Crystal, Symmetry, Case, experiment, Theory, Remark, Result
Pb3CdSSe3, Imm2, -1% biaxial strain in the (001) plane, -, r²SCAN+rVV10, -, lowest q = 0 optical phonon frequency ν_opt (minus sign if imaginary) 29.93 1/cm
YTi2N3, P-3m1, -, -, HISS, -, B_0 265 GPa
ordered RhZn0.5Mg0.5, P4/mmm, -, -, DFT-r2SCAN, -, ρ_calc 8.743 g/cm^3; mean nearest-neighbour (NN) spacing 2.610 Å; unit cell dimension a 3.045 Å; cell length c 6.053 Å; average distance from the Mg site to its 8 nearest neighbors 2.677 Å
Ti4PtPd, P4/mmm, -, -, PET-OMat-S (machine-learned potential), -, average volume per atom 16 A^3/atom
NiCuTe, F-43m, -1% biaxial strain in the (001) plane, -, HISS+SOC, -, computed electronic band gap 0.0 eV
Ga2AlB2P5, R3m, -, -, DFT-r2SCAN, -, ΔE_f -0.3 eV/atom
YCo3B2, P6/mmm, -, -, DFT-HSE06, without LO-TO splitting, top zone-centre optical mode 588 1/cm
Cd2Cu2SiGe, P-6m2, -, -, vdW-DF-cx, -, average volume per atom 17 A^3/atom
NiPtF6, R-3, -, -, B1WC, -, highest spin moment of any atom 1.758 μB
Fe5Ni, P4/mmm, -, -, PBEsol+DMFT, not the ground state, largest lasting magnetic moment of any d shell in the paramagnetic regime 1.929 μB; largest instantaneous d-electron local moment 2.446 μB
alpha-boron, R-3m, -2.4% biaxial strain in the (0001) plane, -, r²SCAN+D4, without LO-TO splitting, top zone-centre optical mode 1233 1/cm
W3V, Cmmm, -, -, DFT-r2SCAN, -, average volume per atom 15 A^3/atom
B7NP6, R3, on the lattice of B7NAs6, -, DFT-r2SCAN, without LO-TO splitting, top zone-centre optical mode 754 1/cm
ScAlSi, I4_1md, -, -, SevenNet-l3i5 (machine-learned potential), -, average volume per atom 18 A^3/atom
CuCNTe, R3m, -, -, DFT-PBEsol, -, hole eff. mass (directional harmonic avg.) 0.316 m₀; G_VRH 14.12 GPa; Hill Young's modulus E_H 38.13 GPa; elastic stiffness coefficient c11 51.96 GPa; elastic stiffness coefficient c12 27.96 GPa
fluorite-type strontium chloride, Fm-3m, -, volume = 28.30 Å³/atom (diffraction), DFT-PBEsol, -, average volume per atom 28 A^3/atom
YAgSe2, P3m1, -, -, DFT-PBEsol, -, Debye temperature (elastic) 187.1 K
AgAuSn8, C222, -, -, DFT-r2SCAN, without LO-TO splitting, top zone-centre optical mode 135 1/cm
WSSe, R3m, +1.5% biaxial strain in the (0001) plane, "WSSe (Janus 2H-type monolayer, P3m1): highest zone-centre phonon = 423 cm⁻¹ (monolayer, 10 K, Raman)", BEEF-vdW, without LO-TO splitting, top zone-centre optical mode 397 1/cm
CaSnTe2, R-3m, -, -, DFT-PBEsol, doubtful, low-frequency dielectric constant 32
TiV2TaC4, R3m, -, -, PET-OMat-S (machine-learned potential), -, B_0 275 GPa
TlPF6, R-3m, -, -, DFT-HSE06, -, ΔE_f -2.6 eV/atom
ZrCrAu8, P4/m, -, -, PBEsol+SOC, -, DOS within ~0.2 eV of E_F 0.405 states/eV per atom; highest spin moment of any atom 3.504 μB; maximum absolute local orbital moment 0.039 μB
K5AuO2Se, P4/mmm, on the lattice of K5AuO2Te, -, PBEsol+D3, -, computed electronic band gap 1.5 eV
Sc2ZrN3, Immm, -0.5% uniaxial strain along [010], -, HSE12s, without LO-TO splitting, top zone-centre optical mode 572 1/cm
ordered Ba0.5Ca0.5N6, Pm, -, -, DFT-PBEsol, -, computed lowest direct bandgap 3.717 eV
Zn2Cd3S3Te2, R3m, -, -, DFT-PBEsol, without LO-TO splitting, top zone-centre optical mode 309 1/cm
Na2YAsO4, P2/m, -, -, vdW-DF2, -, average volume per atom 14 A^3/atom
SrAgBi, P63mc, on the lattice of CaAgBi, -, PET-OMat-S (machine-learned potential), without LO-TO splitting, top zone-centre optical mode 145 1/cm
AgHg2GaSe4, I-42m, on the lattice of AgCd2GaSe4, -, DFT-r2SCAN, -, mean nearest-neighbour (NN) spacing 2.508 Å; average distance from the Hg site to its 4 nearest neighbors 2.667 Å
Rb3I2ClF6, C2/m, -, -, DFT-PBEsol, -, mean high-frequency relative permittivity 2.291; long-wavelength index of refraction (isotropic average) 1.513
K2ScO6Cl, Fm-3m, -, -, DFT-PBEsol, -, G_VRH 91.23 GPa; Hill Young's modulus E_H 223.2 GPa; polycrystalline Poisson's ratio ν (Hill average) 0.223; longitudinal wave velocity of the polycrystalline aggregate 8.146 km s⁻¹; polycrystalline transverse sound velocity 4.862 km s⁻¹